DFT results

r2SCAN run on SnO(SO4) [C2/c] finished: V/N = 13.2 A^3/atom
r2SCAN+rVV10 run on CsNaHgS₂ [Cmme, no. 67] finished: V/N = 29.5 A^3/atom
r2SCAN run on Sc11Ag4Zn9 [Cmmm] finished: V/N = 18.9 A^3/atom
r2SCAN run on TlScCr₂O₈ [P3̄m1, no. 164] finished: V/N = 16.7 A^3/atom
r2SCAN run on AuHfF₆ [I4/mmm, no. 139] finished: V/N = 19.4 A^3/atom
r2SCAN+U run on Ag2FeInO4 [P-3m1] finished: V/N = 13.6 A^3/atom
r2SCAN+U run on Ba4CaPu3O12 [C2/m] finished: V/N = 16.6 A^3/atom
r2SCAN run on Sr₂RhIrO₆ [C2/m, no. 12] finished: V/N = 12.2 A^3/atom
r2SCAN run on YMg₂Pt₉ [R3̄m, no. 166] finished: V/N = 17.6 A^3/atom
r2SCAN run on Sr2SnGe2 [P4/mbm] finished: V/N = 27.8 A^3/atom
r2SCAN+rVV10 run on Rb₂LaThS₄ [P2/m, no. 10] finished: V/N = 29.2 A^3/atom
r2SCAN run on Ca₃Pd₃TlPb₂ [Amm2, no. 38] finished: V/N = 23.3 A^3/atom
r2SCAN run on La₂Ni₄ZnSn₃ [P4̄m2, no. 115] finished: V/N = 19.6 A^3/atom
r2SCAN run on V₇S₈ [P3₁21, no. 152] finished: V/N = 16.2 A^3/atom
r2SCAN run on Ti₃Rh₃Ga₂ [R3m, no. 160] finished: V/N = 14.5 A^3/atom
r2SCAN run on Y₅GaS₄ [I4/m, no. 87] finished: V/N = 22.1 A^3/atom
r2SCAN run on Gd₅AgS₈ [I4̄, no. 82] finished: V/N = 21.2 A^3/atom
r2SCAN run on VPd4Pt3 [Immm] finished: V/N = 14.8 A^3/atom
r2SCAN+U+rVV10 run on Cs₂NiO₂ [I4/mmm, no. 139] finished: V/N = 25.5 A^3/atom
r2SCAN run on ZrPdPt [Cmcm, no. 63] finished: V/N = 17.5 A^3/atom
r2SCAN run on shandite-type Ni3Pb2Se2 [R-3m] finished: V/N = 18.9 A^3/atom; vs lab value: volume = 18.59 Å³/atom (diffraction)
r2SCAN+rVV10 run on PaTe₂At₂ [C2/m, no. 12] finished: V/N = 40.1 A^3/atom
r2SCAN run on SrMgAu [P6̄2m, no. 189] finished: V/N = 26.4 A^3/atom
r2SCAN run on Pd₂Au₁₃ [P1̄, no. 2] finished: V/N = 17.1 A^3/atom